Calculated properties

compound; symmetry; system; method; remark; computed band-gap energy [eV]; measured
NbW3S4Se4; Pm, monoclinic; under uniaxial strain of -1.5% in the [010] direction; GGA-PBE; -; 0.00; -
Pd3AgCu2Sn2; Pm; +0.8% biaxial strain in the (001) plane; GGA-PBE; -; 0.00; -
ordered In0.5Ga0.5P0.5Sb0.25As0.25; P1, triclinic; -; GGA-PBEsol; -; 0.00; -
VWO5; Pmm2, orthorhombic; +4.5% (001) biaxial strain; GGA-PBE; -; 0.00; -
ordered HfS0.5SeTe0.5; -; free-standing 2D crystal, -0.8% in-plane biaxial strain; GGA-PBEsol; -; 0.00; -
ordered Ge0.75Si0.25; P3m1, trigonal; -; PBE0; -; 1.35; -
γ-Ge3N4; Fd-3m; -; LDA; -; 2.03; -
hexagonal-diamond Ge; P63/mmc, hexagonal; +4.5% [1-100]/[0001] shear strain; GGA-PBE; -; 0.00; -
Li3N; P6/mmm; +1% biaxial strain in the (0001) plane, other dimensions held; GW (G₀W₀@PBEsol); -; 1.82; unstrained Li3N (P6/mmm): band gap 2.2 eV (300 K)
SrO; P63/mmc; on the lattice of BaO; B3PW91; -; 3.99; unstrained SrO (phase not stated): band gap 5.7 eV (indirect, approximate)
Cd2ZnS3; P3m1, trigonal; constrained to the Cd2ZnSe3 lattice; PBE0@PBE; -; 2.44; -
CaMgFeH6; F-43m; +0.75% biaxial strain in the (110) plane; GW (G₀W₀@PBE); -; 2.63; -
pyrite-type GeO2; -; under 12 GPa; GGA-PBEsol; -; 1.68; GeO2 (rutile, P42/mnm) at ambient pressure: band gap 4.68 eV
zinc-blende ZnS; F-43m; -3.6% biaxial strain in the (001) plane; GW (G₀W₀@LDA); -; 3.40; unstrained ZnS (sphalerite, F-43m): band gap 3.6 eV (at Γ)
WMoO6; P4mm; -1.6% biaxial strain in the (001) plane; HSE06@PBE; -; 1.81; -
tetragonal LaOCl; -; +4.5% (100) biaxial strain, out-of-plane dimension fixed; HSE06@PBE; -; 6.83; -
ordered Ga0.75Al0.25N; Pm, monoclinic; under 20 GPa; GW (G₀W₀@PBEsol); -; 4.49; Ga0.75Al0.25N (alloy, amorphous): optical gap 4.1 eV (film, from transmission cutoff near 300 nm, UV-visible transmission)
cubic Laves phase YAl2; -; under 0.5 GPa; r²SCAN; -; 0.00; YAl2 (Fd-3m) at ambient pressure: band gap 0 eV (a metal, no gap)
Fe2PtNi; P2/m, monoclinic; -; WC; -; 0.00; -
TlGa2P3; I-4m2, tetragonal; -; r2SCAN+D3(BJ); -; 1.02; -
InP; -; -; WC; doubtful: the result may owe much to the strain of another method's geometry; 0.31; band gap 1.34 eV (298 K)
perovskite SrTaNO2; -; -; HSE06+D3(BJ); -; 2.09; band gap 2.1 eV (tetragonal perovskite, powder, diffuse reflectance)
Al2BAs3; P3m1; -; PBE+SOC; -; 0.24; -
c-BP; -; -1.5% [111] uniaxial strain, lateral dimensions fixed; HSEsol; -; 1.77; unstrained BP (zinc blende, F-43m): band gap 2.0 eV
MgS; P63mc, hexagonal; under 6 GPa; r²SCAN; -; 4.39; -
NbWMo2S8; P3m1, trigonal; +2% (0001) biaxial strain; optB88-vdW; -; 0.00; -
Ag2Se; P21/c, monoclinic; -; GGA-PBE; -; 0.00; Ag2Se (P212121): band gap 0.2 eV (polycrystal)
Hf2Ti7; Amm2, orthorhombic; -; AM05; -; 0.00; -
ScInGa2O6; R3, rhombohedral; -1% (0001) biaxial strain; LDA; -; 3.08; -
CsLuC2O6; C2/c, monoclinic; under uniaxial strain of +1% in the [100] direction; GGA-PBEsol; -; 4.30; -
InAl3N4; P3m1; on the lattice of GaAl3N4; GW (G₀W₀@PBEsol); -; 2.89; -
pyrochlore Lu2Ti2O7; -; -1% (001) biaxial strain; GGA-PBE; -; 2.43; -